First-principles data

The P 2p3/2 core level of In3GaP4 [P-43m] was studied in HSE06, where its binding energy below the valence band edge equals 127.75 eV. Within r²SCAN, SrCaSn2O6 [#26] (calculated at 600 K) is found to have a cubic anharmonic force as a percentage of the harmonic force at classical thermal displacements of 21, a 4ph percentage of the scattering rate of heat-carrying modes of 15 and a percentage of lattice thermal conductivity from wave-like tunnelling of 27. RbCdBr3 [#62] (calculated at 300 K) was studied in r2SCAN+rVV10, where its lattice heat conductivity equals 0.67 W/m-K, its κ_L (isotopically pure) equals 0.67 W/m-K, its lattice thermal conductivity of a polycrystal with 100 nm grains equals 0.59 W/m-K, its phonon thermal diffusivity equals 0.50 mm²/s, its C_V per unit volume equals 1.32 MJ/(m³ K) and its heat-capacity-weighted anharmonic phonon linewidth as a percentage of frequency equals 5.6. LuCu2O4 [I41/a] was studied in r2SCAN and HSE06, where its high-frequency dielectric constant equals 5.97, its phonon contribution to the static permittivity equals 5.60, its refractive index (RI) equals 2.44, its linear birefringence equals 0.333, its normal-incidence reflectivity from ε_∞ equals 0.176 and its electronic polarizability equals 11.0 Å³ per formula unit. Within r²SCAN, tetragonal Fe3B [#82] (calculated at 600 K) is found to have an upper cut-off frequency enclosing 50% of the integrated spectral thermal conductivity κ(ω) for 100 nm grains of 97 cm⁻¹ and an upper cut-off frequency enclosing 90% of the integrated spectral thermal conductivity κ(ω) for 100 nm grains of 218 cm⁻¹. La3CuSnSe7 [#173] (calculated at 300 K) was studied in r2SCAN+rVV10, where its upper cut-off frequency enclosing 50% of the integrated spectral thermal conductivity κ(ω) for 100 nm grains equals 33 cm⁻¹ and its upper cut-off frequency enclosing 90% of the integrated spectral thermal conductivity κ(ω) for 100 nm grains equals 93 cm⁻¹. Within r²SCAN, TiRh3 [#221] is found to have a heat of formation of -0.7 eV/atom. PbCuAsO4 [#2] (calculated at 600 K) was studied in r²SCAN, where its upper cut-off frequency enclosing 50% of the integrated spectral thermal conductivity κ(ω) for 100 nm grains equals 35 cm⁻¹ and its upper cut-off frequency enclosing 90% of the integrated spectral thermal conductivity κ(ω) for 100 nm grains equals 236 cm⁻¹. Within r2SCAN + spin-orbit coupling, PtHg4 [#229] (remark: The undoped crystal's own electrons and holes change the coefficient by 10 μV/K or more up to 10²¹ per cm³ at 300 K, up to 10²¹ at 600 K and up to 10²¹ at 900 K, and the second set's often at heavier doping and lower temperature too. Those values hang on the overlap, and on giving electrons and holes the same relaxation time. HSE06 gives these bands no gap) is found to have a thermoelectric power of the undoped crystal at room temperature with density-of-states scattering of 3 μV K⁻¹, a thermoelectric power of the undoped crystal at 600 K with density-of-states scattering of 6 μV K⁻¹ and a thermoelectric power of the undoped crystal at 900 K with density-of-states scattering of 3 μV K⁻¹. Within r²SCAN, Ca4GdO(BO3)3 [#8] is found to have an upper limit of the energy barrier to polarisation reversal of 260 meV per atom, an upper bound on the polar well depth of 141 meV per atom, an upper bound on the ideal switching field of 366 MV/cm and an energy of the nonpolar reference structure relative to the polar phase of 141 meV per atom. Within r²SCAN, SrPd2P2 [#139] is found to have a λ_e-ph of 0.53, a relative contribution of the three lowest phonon branches to λ of 44 %, a T_c of 1.2 K, a superconducting Tc from anisotropic theory of 1.6 K, a superconducting transition temperature from the McMillan formula of 1.4 K and a critical temperature T_c estimated with the Allen–Dynes equation of 1.4 K. Measurements on it find an electron–phonon coupling constant of 0.42 (single crystal, by McMillan's formula) and a superconducting temperature of 0.7 K (by heat capacity, on a single crystal). Holes in G-type La2Si2O7 was studied in r2SCAN + spin-orbit coupling (remark: The holes are so heavy that they may hop rather than move in bands, which the calculation assumes), where its absolute Seebeck coefficient S(T = 900 K) at doping level N = 1e+18 cm⁻³ equals 852 μV K⁻¹, its absolute Seebeck coefficient S(T = 900 K) at doping level N = 1e+19 cm⁻³ equals 654 μV K⁻¹, its absolute Seebeck coefficient S(T = 900 K) at doping level N = 1e+20 cm⁻³ equals 456 μV K⁻¹ and its absolute Seebeck coefficient S(T = 900 K) at doping level N = 1e+21 cm⁻³ equals 260 μV K⁻¹.